Calculated properties

DFT-r2SCAN run on Fr2PdF5 (francium palladium fluoride) (P4/mmm) finished: volume = 23 Å³ per atom
r2SCAN + SOC run on Ba2CaO2I2 (I4/mmm) finished: bandgap (r2SCAN, SOC included) = 3.52 eV
DFT-r2SCAN run on BaLa2MnS5 (barium lanthanum manganese sulfide) (I4/mcm) finished: largest sphere-integrated spin magnetisation = 3.99 μ_B; vs expt.: ordered moment = 4.21 μB (for Mn, 7 K, powder neutron diffraction)
r2SCAN+rVV10 run on US2Cl2 (C2/m) finished: effective hole mass along a direction 6° from the a axis = 39 mₑ
DFT-r2SCAN run on Zr2NbB6 (zirconium niobium boride) (P6/mmm) finished: EFG Vzz (Zr) = 3.61 ×10²¹ V/m², Zr-site field-gradient asymmetry parameter = 0.00, absolute value of eQV_zz/h at the zirconium nucleus = 15.4 MHz, highest Zr NQR frequency = 4.61 MHz, EFG Vzz (Nb) = 5.89 ×10²¹ V/m², Nb-site field-gradient asymmetry parameter = 0.00
DFT-r2SCAN run on TaRu3Si2 (tantalum ruthenium silicide) (P4/mmm) finished: ρλ figure of merit along the worst transport axis = 40.1 ×10⁻¹⁶ Ω m²
DFT-r2SCAN run on Nb6NiGa2 (P-62m) finished: orbital-resolved DOS at EF for Nb 4d (eV⁻¹ per Nb atom) = 0.78, orbital-resolved DOS at EF for Ni 3d (eV⁻¹ per Ni atom) = 0.66, orbital-resolved DOS at EF for Ga 4s (eV⁻¹ per Ga atom) = 0.008, orbital-resolved DOS at EF for Ga 4p (eV⁻¹ per Ga atom) = 0.19
r2SCAN shifted to the HSE06 gap run on CsMg3ZnP3 (cesium magnesium zinc phosphide) (Pmm2) finished: theoretical absorption onset energy minus bandgap = 0.19 eV, photon energy hν at the 10 per micron onset of direct absorption = 3.21 eV, direct contribution to the absorption coefficient at 589 nm = 0.00 per μm, ideal solar cell efficiency for a 0.5 μm thick absorber with direct absorption only = 16.4 %